Calculated properties

formula & symmetry & case & functional & remark & result & expt. \\
\hline
2H-SiC(10-10) slab & P6$_3$mc & H-capped slab of thickness 5.3 Å & r²SCAN & - & electron affinity 1.43 eV & - \\
GaAl$_3$N$_4$ & P3m1 & - & GGA-PBEsol & - & lattice constant a 3.131 Å; lattice constant c 10.09 Å; density 4.007 g/cm³; mean distance to the nearest neighbour 1.903 Å; shortest distance between two atoms 1.898 Å & - \\
In$_2$AlSbAs$_2$(11-20) slab & P3m1 & film 4.4 angstroms in thickness & GGA-PBE & - & calculated smallest direct gap 1.593 eV & - \\
Td-WTe$_2$ & - & ultrathin sheet, 1 monolayer & LDA & - & work function 4.56 eV & WTe2 (Pmn21): work function = 4.9 eV ((001) face, laser ARPES) \\
LiMgN(101) slab & P4$_2$/mmc & film 11.5 angstroms in thickness & r2SCAN+rVV10 & doubtful: it includes the strain energy of another functional's geometry & surface energy 0.96 J/m2 & - \\
In$_2$GaAsSb$_2$(11-20) slab & P3m1 & film 6.6 angstroms in thickness & r²SCAN & - & electron affinity 4.43 eV & - \\
Ga$_6$PAs$_5$ & P3m1 & - & GGA-PBEsol & - & lattice constant a 3.975 Å; lattice constant c 19.47 Å & - \\
YScInN$_3$(010) slab & Imm2 & film 9.5 angstroms in thickness & GGA-PBE & - & electron affinity 2.61 eV & - \\
Cd4TeSe2S & P-42m & - & PET-OMAD-S (machine-learned potential) & - & elastic constant C44 21.42 GPa; highest zone-centre vibration of the computed cell 248.7 cm⁻¹; Poisson's ratio (Hill average) 0.365; longitudinal speed of sound in a polycrystal 3.543 km/s; transverse speed of sound in a polycrystal 1.633 km/s; elastic Debye temperature 178.9 K & - \\
rutile-type ZrO2 & P42/mnm & (100) surface, 7.4 Å film & GGA-PBE & - & electron affinity 3.93 eV & ZrO2 (phase not stated): electron affinity = 2.07 eV \\
Cu2Sb-type MnAlGe(100) slab & - & film 3.8 angstroms in thickness & GGA-PBEsol & - & mean distance to the nearest neighbour 2.498 Å; distance between the film's outermost nuclei 2.622 Å; shortest distance between two atoms 2.491 Å & - \\
RuPdNiSi$_6$(100) slab & I4mm & film 3.9 angstroms in thickness & GGA-PBE & - & work function 4.42 eV & - \\
GeSi$_5$N$_8$ & Pm & neutral Ge antisite on the Si site (site 4 of 5), 28-site supercell & GGA-PBEsol & - & mean outward shift of the defect site's first shell of neighbours 0.076 Å; largest shift of a host atom 0.088 Å & - \\
TiMoN & I4$_1$md & - & r²SCAN & - & density of states within about 0.4 eV of the Fermi level 0.669 states/eV per atom & - \\
GeSiS$_4$ & I-4 & As incorporated on the S sublattice, 1/20 substitution & LAK & doubtful: it includes the strain energy of another functional's geometry & substitution energy 1.83 eV & - \\
TlGaTeS & R3m & ultrathin sheet, 4-layer slab & LDA & doubtful: it includes the strain energy of another functional's geometry & cleavage energy 0.24 J/m2 & - \\
CaLa & Pm-3m & - & GGA-PBEsol & - & density of states within about 0.4 eV of the Fermi level 1.461 states/eV per atom; shear modulus (Hill average) 15.33 GPa; Young's modulus (Hill average) 38.22 GPa; elastic constant C11 33.67 GPa; elastic constant C12 20.89 GPa; elastic constant C44 27.15 GPa & - \\
SnGe$_5$(010) slab & Imm2 & H-capped slab of thickness 18.5 Å & GGA-PBEsol & - & electron affinity 4.03 eV & - \\
Sn3Se5S & R3 & - & PET-OMAD-S+D3(BJ) (machine-learned potential) & - & energy of formation -0.40 eV/atom & - \\
ZrTiN$_2$ & R-3m & neutral Ti antisite on the Zr site, 32-site supercell & r²SCAN & - & density of states within about 0.4 eV of the Fermi level 0.381 states/eV per atom & - \\
La$_4$AlFe$_3$O$_{12}$ & Im-3m & - & PET-OMat-S (machine-learned potential) & - & volume 11.9 Å³/atom & - \\
MoSiC$_2$ & P3m1 & - & rSCAN & - & density of states within about 0.4 eV of the Fermi level 0.440 states/eV per atom & - \\
Ca$_4$In$_2$N & I4$_1$/amd & neutral C in an interstitial position, 28-site supercell & GGA-PBEsol & - & largest shift of a host atom 0.787 Å & - \\
MgZnO$_2$ & C2/m & - & r2SCAN0 & - & calculated widest gap near the Fermi level 5.112 eV; calculated gap between filled and empty levels 5.112 eV & MgZnO2 (alloy, P63mc): band gap = 4.5 eV (film) \\
Pb$_3$C$_2$Ge(11-20) slab & P3m1 & film 6.0 angstroms in thickness & r²SCAN & - & work function 3.66 eV & - \\
ZrTa$_2$C$_3$ & P-3m1 & - & r²SCAN & - & density of states within about 0.4 eV of the Fermi level 0.284 states/eV per atom & - \\
MgZnRh$_4$O$_8$ & F-43m & - & r²SCAN & - & mean electron mass 0.60 m_e & - \\
NaNbSeS(11-20) slab & P-6m2 & film 6.8 angstroms in thickness & GGA-PBE & doubtful: the gap is so narrow that the bands may be crossed or inverted & calculated smallest direct gap 0.129 eV & - \\
cubic Cs$_2$SnBr$_6$(111) slab & - & film 18.7 angstroms in thickness & vdW-DF-cx & doubtful: it includes the strain energy of another functional's geometry & surface energy 0.20 J/m2 & - \\
AuGaO$_3$(010) slab & Cc & film 18.8 angstroms in thickness & PBE+D3(BJ) & - & calculated band gap 1.34 eV & - \\
GeSnSi$_4$N$_8$ & Pm & - & WC & - & mean electron mass 0.46 m_e & - \\
NbSe$_2$ & - & neutral Se-site vacancy in a sheet, 36-site supercell & GGA-PBEsol & - & density of states within about 0.4 eV of the Fermi level 0.378 states/eV per atom & - \\